Y4Sb2Te3 [P-43m] by r2SCAN meta-GGA => a-axis lattice constant 7.180 Å, D_calc 4.405 g/cm³, nearest-neighbor distance averaged over all atoms 3.021 Å
omega-phase Zr by EAM (force field) => cell volume per atom 23 Å3/atom; vs expt.: Zr (Im-3m): volume = 23.72 Å³/atom (diffraction)